DFT results

SevenNet-l3i5 (machine-learned potential) gives orthorhombic BaTa₃NbO₆ in Pmmm a volume per atom of 13.5 Å³ per atom.

PBEsol predicts that Cd substituting for In in La6In2C in Fm-3m (1 in 8) has an electronic DOS in a window of about ±0.4 eV centered on the Fermi energy of 1.027 states/eV per atom.

PBEsol+DMFT predicts that a (100)-oriented surface of tetragonal HfZrCoSi₂ in I4̄m2 (3.8 Å film) has a largest long-lived d-shell local moment in the paramagnetic state of 0.212 μ_B, a largest instantaneous d-electron local moment of 1.450 μ_B and a quasiparticle mass enhancement of 1.120.

r2SCAN gives a substitutional tellurium impurity at the germanium site (Te_Ge) in cubic antiperovskite Ca₃GeO in Pm3̄m (1 in 8) (remark: doubtful: the k-mesh, or the interpolation on it, may be too coarse) a substitutional energy of -0.37 eV.

PET-OMat-S (machine-learned potential) predicts that a (100)-oriented surface of tetragonal SrScAs in P4/nmm (14.9 Å film) has a surface energy per unit area of 0.64 J/m^2.

r²SCAN+D3(BJ) gives a substitutional oxygen impurity at the sulfur site (O_S) in 1T-TaS₂ in P3̄m1 (25% O) an electronic DOS in a window of about ±0.4 eV centered on the Fermi energy of 0.558 states/eV per atom.

HISS predicts that a two-dimensional crystal of tetragonal Au₂BrI in P4₂cm (1 layer) (remark: doubtful) has an ionization potential of 5.68 eV.

PBEsol gives a neutral ytterbium vacancy (V_Yb) in half-Heusler YbNiSb (24-atom cell) a spin polarization near the Fermi level of -21.32 % and a maximum atom-resolved spin moment of 0.307 μ_B.

r²SCAN+rVV10 gives Li substituting for Sn in 4H-SnS2 in P63mc (1 in 8) a substitutional energy of 2.81 eV.

PBEsol gives a neutral Au vacancy in Ni4AuGa3 in P4/mmm (32-atom cell) an electronic DOS in a window of about ±0.4 eV centered on the Fermi energy of 0.514 states/eV per atom.

HSE06 predicts that a (101̄0)-oriented surface of hexagonal Sr₂NiCu in P6₃/mmc (3.6 Å film) has a calculated bandgap of 0.00 eV.

PBE0@PBE predicts that the (111) surface of vacancy-ordered double perovskite Cs2SnBr6 in Fm-3m (6.2 Å film) has a calculated bandgap of 3.69 eV.

r2SCAN gives Sc substituting for Ba in trigonal BaSi2 in P-3m1 (16.7% Sc) an a-axis lattice constant of 4.024 Å, a cell length c of 5.186 Å, a doped-site bond distance d_avg, averaged over the 6 nearest neighbours of 3.057 Å and a relative change in mean atomic volume of -4.979 %.

HSE12s gives monoclinic Fe₅Pt₄Pd in P2/m a net magnetization of 1.85 μ_B/atom.

PBEsol gives a (001)-oriented surface of monoclinic ScIrGa₂ in P2₁/m (14.4 Å film) a surface energy per unit area of 1.32 J/m^2.

PET-OMAD-S (machine-learned potential) predicts that monoclinic Ga₆In₂As₇Sb in Cm has an incompressibility of 57 GPa.

v2-sregTM gives a (110)-oriented surface of tetragonal Sc₂RuIn in P4/mmm (9.2 Å film) a calculated bandgap of 0.00 eV.

PBEsol gives the (010) surface of Na2Li2NpO5 in Cm (6.7 Å film) an avg. NN distance rNN of 2.053 Å, a slab thickness between the outermost nuclei of 4.692 Å and a shortest interatomic distance d_min of 1.933 Å.

r2SCAN predicts that a substitutional sodium impurity at the lithium site (Na_Li) (6-fold site) in rhombohedral Li₂MgCoF₆ in R3 (1 in 8) has a substitutional energy of 0.57 eV.

r²SCAN+rVV10 predicts that a (001)-oriented surface of tetragonal CoPd₂ in I4/mmm (22.2 Å film) (remark: doubtful: it includes the strain energy of another functional's geometry) has a surface energy per unit area of 1.80 J/m^2.

SOGGA gives a neutral sulfur vacancy (V_S) (site 2 of 3) in a sheet of Sb₂S₃ (30-atom cell) an electron affinity of 3.93 eV.

MACE-MPA-0 (machine-learned potential) predicts that trigonal BaAlSnH in P3m1 has a volume per atom of 24.4 Å³ per atom.

PET-OMAD-S (machine-learned potential) predicts that hexagonal Pd₂Sn in P6̄2m has an incompressibility of 148 GPa.

In the lab, CuPdBiSe3 (P212121) shows a volume of 22.66 Å³/atom (diffraction). PET-OMat-S+D3(BJ) (machine-learned potential) gives CuPdBiSe3 in P212121 (remark: doubtful: it relaxed to a cell whose proportions differ from the given one's by over 8%) a volume per atom of 22.0 Å³ per atom.

LDA predicts that V substituting for Ga in zinc-blende GaN in F-43m (1 in 16) (remark: doubtful: it includes the strain energy of another functional's geometry) has a substitutional energy of 0.88 eV.

vdW-DF-cx gives a sheet of InGa5Te3Se3 in Cm (2 layers) (remark: doubtful) an ionization potential of 5.21 eV.

r2SCAN gives Si substituting for B in Al6BAs7 in R3m (1 in 4) an a-axis lattice constant of 3.964 Å, a cell length c of 67.65 Å, a mean separation between the doped site and its nearest neighbour (NN) of 2.369 Å and a relative change in mean atomic volume of 1.221 %.

Experiment gives WAs2 (C2/m) a = 9.079, b = 3.318, c = 7.692 Å (on the paper's own axes). r2SCAN gives monoclinic WAs₂ in C2/m an a-axis lattice constant of 9.077 Å, a lattice constant b of 3.349 Å and a cell length c of 7.713 Å.

r2SCAN gives a substitutional arsenic impurity at the nitrogen site (As_N) (site 2 of 2) in orthorhombic ZnSiN₂ (1 in 16) a substitutional energy of 4.13 eV.

optB88-vdW gives tetragonal MgHfPt₂Sb₂ in I4̄2d (remark: doubtful: it includes the strain energy of another functional's geometry) a ΔEf of -0.78 eV per atom.

r2SCAN gives a neutral Ga vacancy (site 5 of 5) in InGa5AlSb7 in Cm (28-atom cell) an average nearest-neighbor outward relaxation at the defect site of -0.253 Å and a max. displacement of host atoms of 0.397 Å.

HSE06 gives orthorhombic Sc₂ZnN in Cmcm an electronic DOS in a window of about ±0.2 eV centered on the Fermi energy of 0.341 states/eV per atom.